formula & symmetry & functional & volume [Å³ per atom] & experiment \\
\hline
Ta2Se & P4/nmm & r2SCAN & 19.5 & volume = 18.67 Å³/atom (diffraction) \\